First-principles data

| crystal | symmetry | theory | average volume per atom [Å³ per atom] | observed |
|---|---|---|---|---|
| Cd5S4Se | Cmc2_1 | r2SCAN meta-GGA | 26.1 | - |
| CuLuS2 | P3m1 | HSE06 hybrid DFT | 19.9 | CuLuS2 (Pnma): volume 20.06 Å³/atom (diffraction) |
| C54HfTi26Zr27 | P-1 | r2SCAN meta-GGA | 11.7 | - |
| Ca3PbTe4 | Cmmm | r2SCAN+rVV10 | 32.9 | - |
| Cd2Li2O9W2 | P-3c1 | HSEsol | 12.1 | - |
| LiHf7N8 | Fm-3m | r2SCAN meta-GGA | 11.4 | - |
| LiAg3 | Pm-3m | r2SCAN meta-GGA | 16.5 | - |
| AlAs16Mg7Zn16 | C2/m | B3LYP | 20.1 | - |
| AgGaSSe | Cc | HSE06 hybrid DFT | 23.4 | - |
| lead selenide | Cmcm | r2SCAN+rVV10 | 28.4 | PbSe (Fm-3m): volume 28.67 Å³/atom (298 K, diffraction) |
| Y5AlS4 | I4/m | r2SCAN+rVV10 | 22.2 | - |
| FeO7Sr3Ti | I4mm | r2SCAN meta-GGA | 12.6 | - |